Simulation summary

| Formula | Symmetry | System | Theory | Computed electronic band gap [eV] | expt. |
|---|---|---|---|---|---|
| calcium monotelluride (CaTe) | P63/mmc | - | vdW-DF3-opt1 | 1.49 | CaTe (Fm-3m): optical gap = 4.1 eV |
| C5H3ClN2O2 | P1 | - | rVV10 | 2.38 | - |
| Mg3Cd3Se2Te4 | P3m1 | (0001) plane strained biaxially by -0.5% | LMBJ | 1.94 | - |
| carbon (C) | R-3m | uniaxially strained by +1.2% along [0001] | HSE06 hybrid DFT | 0.00 | unstrained C (diamond): band gap = 5.47 eV (near room temperature) |
| GeSn6C | P3m1 | under biaxial strain of +2.4% in the (0001) plane, other dimensions fixed | HSE03 | 0.00 | - |
| Cs4Au2HCl | P2/m | - | HSE06 hybrid DFT | 2.92 | - |
| Al2BP3 | I-4m2 | - | WC | 0.81 | - |
| ordered K0.5Na0.5BaBr3 | R3 | (0001) plane strained biaxially by +0.75% | r2SCAN+SOC | 4.98 | - |
| MgCdHg2Se4 | I-42m | -1.6% uniaxial strain along [100] | DFT (PBEsol) | 0.15 | - |
| LiSe2 | P21/c | - | SCAN | 0.47 | - |
| LaLuP2 | P4/mmm | - | HSE12s | 0.00 | - |
| NaY2AgSe4 | P2/m | - | MS2 | 1.83 | - |